## SbSeI (space group Pnma)
SevenNet-0+D3(BJ) (machine-learned potential) results
ΔE_f: -0.50 eV/atom
measured: formation enthalpy = -77.31 kJ/mol (powder, 298 K, electromotive force)

## Co2GeSi (space group P21)
PET-OMat-S (machine-learned potential) results
V/N: 11.7 Å^3/atom

## AgPAsI (110) surface (space group Pmm2), 5.5 Å thick
r2SCAN results
remark: doubtful: it includes the strain energy of another functional's geometry
E_surf: -0.08 J/m^2

## WMoSe4 (space group Pmma), 2D sheet, layer number N = 1
GLLB-SC results
calculated bandgap energy: 2.12 eV
measured: Mo0.5W0.5Se2 (monolayer, P63/mmc): optical gap = 1.63 eV (monolayer, 12 K, photoluminescence)

## SnGe2N4 (010) surface (space group P2_1/m), 6.4 Å thick
SCAN results
ionization energy: 6.24 eV

## Na2Se3 (space group Cmc2_1)
PET-MAD-S 1.6 (machine-learned potential) results
remark: without LO-TO splitting
highest optical phonon frequency at Γ: 254 cm^-1

## GaAl2As3 (001) surface (space group Immm), 16.8 Å thick
PBEsol results
work function φ: 4.71 eV

## C14 HfCr2
r2SCAN results
density of electronic states g(E) within roughly 0.4 eV on either side of the Fermi level: 0.751 states/eV per atom